{"formula": "La2Ni2In", "sg": "P4/mbm, tetragonal", "xc": "r2SCAN", "lattice parameter along the a axis [Å]": 7.618, "c [Å]": 3.888, "experiment": "a = 7.645, c = 3.891 Å (tetragonal Mo2FeB2 type, single crystal, powder XRD)"}